Calculations on tetragonal neodymium antimonide (P4/mmm, No. 123) with r2SCAN+rVV10 (remark: 4f moments left out) yield a net spin moment of 0.00 μB per atom. Measurements on NdSb (Fm-3m) find a saturation moment per atom of 1.405 μB (single crystal, in a saturating field, 1.8 K, high-field magnetization).
Calculations on orthorhombic Bi$_{2}$InAu$_{3}$ (Cmcm, No. 63) with r2SCAN yield a net spin moment of 0.00 μB per atom.
With r2SCAN+U+rVV10, we obtain for monoclinic Zn$_{2}$CuNaF$_{7}$ (C2/c, No. 15) (remark: the magnetic order is undecided) a net spin moment of 0.00 μB per atom.
Calculations on Ti5Te8 (C2/m) with r2SCAN yield a net spin moment of 0.00 μB per atom.
Calculations on hexagonal SnKSb (P6$_{3}$mc, No. 186) with r2SCAN+rVV10 yield a net spin moment of 0.00 μB per atom.
With r2SCAN, we obtain for monoclinic Ga$_{3}$Pt$_{8}$Nd$_{3}$ (C2/m, No. 12) (remark: 4f moments left out) a net spin moment of 0.00 μB per atom.
With r2SCAN+U, we obtain for scheelite-type barium tungstate a net spin moment of 0.00 μB per atom.
With r2SCAN, we obtain for cubic Ni$_{4}$NaAs$_{12}$ (Im$\bar{3}$, No. 204) a net spin moment of 0.00 μB per atom.
With r2SCAN, we obtain for rhombohedral Cu$_{3}$K$_{3}$P$_{2}$ (R$\bar{3}$m, No. 166) a net spin moment of 0.00 μB per atom.
Calculations on wurtzite-stannite MnCu$_{2}$SiSe$_{4}$ with r2SCAN yield a net spin moment of 0.00 μB per atom.
Calculations on tetragonal Nd$_{5}$SbTe$_{4}$ (I4/m, No. 87) with r2SCAN+rVV10 (remark: 4f moments left out) yield a net spin moment of 0.00 μB per atom.
With r2SCAN+rVV10, we obtain for cubic HfSr$_{6}$O$_{8}$ (Fm$\bar{3}$m, No. 225) a net spin moment of 0.00 μB per atom.
Calculations on Ce3Fe2Ni7 (R-3m) with r2SCAN yield a net spin moment of 0.38 μB per atom.
With r2SCAN, we obtain for ScHf (P-6m2) (remark: the magnetic order is undecided) a net spin moment of 0.11 μB per atom.
With r2SCAN, we obtain for epsilon-FeSi-type nickel monosilicide a net spin moment of 0.00 μB per atom.
With r2SCAN, we obtain for hexagonal CoFe$_{3}$ (P$\bar{6}$m2, No. 187) a net spin moment of 2.52 μB per atom. Measurements on Fe0.75Co0.25 (alloy, Im-3m) find a saturation moment per atom of 2.45 μB (magnetization).
With r2SCAN+D4, we obtain for monoclinic C$_{4}$H$_{2}$O$_{2}$SCl$_{2}$ (C2/c, No. 15) a net spin moment of 0.00 μB per atom.
Calculations on C40 VSi2 (P6422) with r2SCAN+rVV10 (remark: the magnetic order is undecided) yield a net spin moment of 0.06 μB per atom.
With r2SCAN+rVV10, we obtain for Li2Si2O5 (Ccc2) a net spin moment of 0.00 μB per atom.
Calculations on cubic Sr$_{3}$PN (Pm$\bar{3}$m, No. 221) with r2SCAN+rVV10 yield a net spin moment of 0.00 μB per atom.
With r2SCAN+rVV10, we obtain for KDy2Cu3S5 (Cmcm) (remark: 4f moments left out) a net spin moment of 0.00 μB per atom.
With r2SCAN, we obtain for rhombohedral Ga$_{4}$Co$_{5}$Fe (R$\bar{3}$m, No. 166) a net spin moment of 0.00 μB per atom.
Calculations on tetragonal Tb$_{5}$GeSi$_{2}$ (I4/mcm, No. 140) with r2SCAN (remark: 4f moments left out; the magnetic order is undecided) yield a net spin moment of 0.17 μB per atom.
Calculations on Tl4Sn (R-3m) with r2SCAN+rVV10 yield a net spin moment of 0.00 μB per atom.